Ba2MnWO6 (barium manganese tungstate) (space group C2/m), at the lattice parameters of Sr2MnWO6 by hybrid DFT (HSE06) → largest spin moment on one atom 4.345 μB [measured: unstrained Ba2MnWO6 (cubic double perovskite, Fm-3m): ordered moment = 4.5 μB (for Mn, 2 K, neutron powder diffraction)]
CrTlF6 (space group R-3), (0001) in-plane biaxial strain of +1.5% by SOGGA11-X → largest spin moment on one atom 2.862 μB
IrRuMoO6 (space group P-3m1), under 2 GPa by DFT-PBEsol (remark: doubtful: differences from other cells or methods may come from unequal k-meshes, smearings or other settings) → largest spin moment on one atom 1.130 μB
CrUBa2O6 (space group Fm-3m) by mTASK → largest spin moment on one atom 3.027 μB
FeBaSeO6 (space group C2), AFM ↑↑↓↓ by optPBE-vdW → largest spin moment on one atom 1.614 μB, energy relative to the parallel start 12.92 meV per Fe atom
C10H22MnN4O16P4 (space group P-1), at 7.5 GPa by HSEsol → largest spin moment on one atom 4.352 μB
Sr2CoZnO2S2 (space group P3m1) by optB88-vdW → largest spin moment on one atom 2.423 μB
Na2OsCl6 (space group R-3), -1.5% biaxial strain in the (0001) plane, other dimensions held by rVV10 → largest spin moment on one atom 1.263 μB, energy relative to the unstrained cell 1.888 meV/atom, mean in-plane stress, positive in tension -0.906 GPa
CrNb2Ti2N5 (space group R3m) by HISS → largest spin moment on one atom 2.517 μB
Sn2CoCu4S7 (space group C2) by ωB97X (remark: not the ground state) → largest spin moment on one atom 2.554 μB
ZnMnF4 (space group P-1) by r²SCAN+rVV10 (remark: not the ground state) → largest spin moment on one atom 4.395 μB
MnCs2F5 (space group P4/mmm) by r²SCANh (remark: not the ground state) → largest spin moment on one atom 3.756 μB
FeCaOTe (space group P2_1/m) by PBEsol+SOC → largest spin moment on one atom 3.184 μB, largest orbital moment on one atom, in size 0.088 μB
C14H8Fe2N6O4S4 (space group P-1), under 6 GPa by TM → largest spin moment on one atom 1.916 μB
hexagonal cesium vanadium trichloride (space group P6_3/mmc) by HSE12s → largest spin moment on one atom 2.690 μB [measured: ordered moment = 1.97 μB (CsNiCl3 type, for V)]
U2RbKO6 (space group Fm-3m) by DFT (r2SCAN) → largest spin moment on one atom 1.083 μB, median energy of the optical transitions 7.157 eV